First-principles data

With r2SCAN, we obtain for Sr7In3N2 (space group Cmmm) a ΔH_f of -0.6 eV per atom.

With r2SCAN+rVV10, we obtain for NdPtGa3 (space group I-4m2) an A({001})/A_total from the Wulff construction of 0.4 %.

With r2SCAN, we obtain for Ni7Pt5 (space group P2, No. 3) a total magnetic moment per atom of 0.6 μ_B/atom.

With r2SCAN, we obtain for HfTi2C (space group Cmmm, No. 65) (remark: with most of the surface rearranged) a Wulff shape elongation of 1.07, a flatness of the Wulff construction of 1.07, a percentage area of the main crystallographic form in the equilibrium habit of 19 %, a weighted surface energy γ̄ (Wulff shape) of 2.153 J m-2, a formation energy E_f of 5 nm NPs of -0.232 eV per atom and a Wulff shape sphericity Ψ of 0.94.

Calculations on an Y7Ag3(11-21) slab (space group P63mc, No. 186) with r2SCAN yield a γ_surf of 1.1 J m-2.

With r2SCAN, we obtain for a TaIr2Zn(112) slab (space group I4/mmm, No. 139) a γ_surf of 2.3 J m-2.

Calculations on a La2NI2(11-26) slab (space group R-3m, No. 166) with r2SCAN+rVV10 yield a vacuum work function of 3.5 eV.

With HSE06, we obtain for Y3ScO6 (space group Ia-3, No. 206) a ΔH_f of -3.7 eV per atom.

With r2SCAN, we obtain for the (102) surface of IrAl2 (space group Pnma) a vacuum work function of 3.9 eV.

Experiment gives Sc3InN (Pm-3m) a volume of 17.60 Å³/atom (diffraction). With PBEsol, we obtain for inverse perovskite Sc3InN a cell volume per atom of 17 Å³/atom.

With r2SCAN, we obtain for Ti4CO (space group Imma, No. 74) a ΔH_f of -1.3 eV per atom.

With PBEsol, we obtain for a ZrPdSi(210) slab (space group Pnma, No. 62) a vacuum work function of 4.3 eV.